DFT results

r²SCAN run on rhombohedral ReK3TeO8 (R3m, no. 160) finished: enthalpy of formation = -1.77 eV per atom
r²SCAN run on trigonal zinc manganese selenide ZnMnSe2 (P3m1, no. 156) finished: enthalpy of formation = -0.88 eV per atom
r2SCAN+rVV10 run on monoclinic BiY4Sb2Se (P2/m, no. 10) finished: enthalpy of formation = -1.50 eV per atom
r²SCAN run on tetragonal copper gold antimonide Cu2Au2Sb (P4/mbm, no. 127) finished: enthalpy of formation = 0.08 eV per atom
r2SCAN+U+rVV10 run on FeI2Cl2 (Cmmm) finished: enthalpy of formation = -0.59 eV per atom
r²SCAN run on orthorhombic AgCa2GeSi2 (Fmmm, no. 69) finished: enthalpy of formation = -0.53 eV per atom
r2SCAN+U run on MnOF (Pm) finished: enthalpy of formation = -2.35 eV per atom
r²SCAN run on geversite (PtSb2) finished: enthalpy of formation = -0.53 eV per atom [lab value: formation enthalpy -161 kJ/mol (at 298 K, by direct synthesis calorimetry)]
r2SCAN+U run on triclinic Cr3CoP6Te2O24 (P1, no. 1) finished: enthalpy of formation = -2.11 eV per atom
r²SCAN run on monoclinic strontium lead iridium oxide SrPb2IrO6 (P21/c, no. 14) finished: enthalpy of formation = -1.49 eV per atom
r²SCAN run on Na3Ce2PrS6 (C2/m) finished: enthalpy of formation = -2.08 eV per atom
r²SCAN run on TiPdZn6 (P4/mmm) finished: enthalpy of formation = -0.30 eV per atom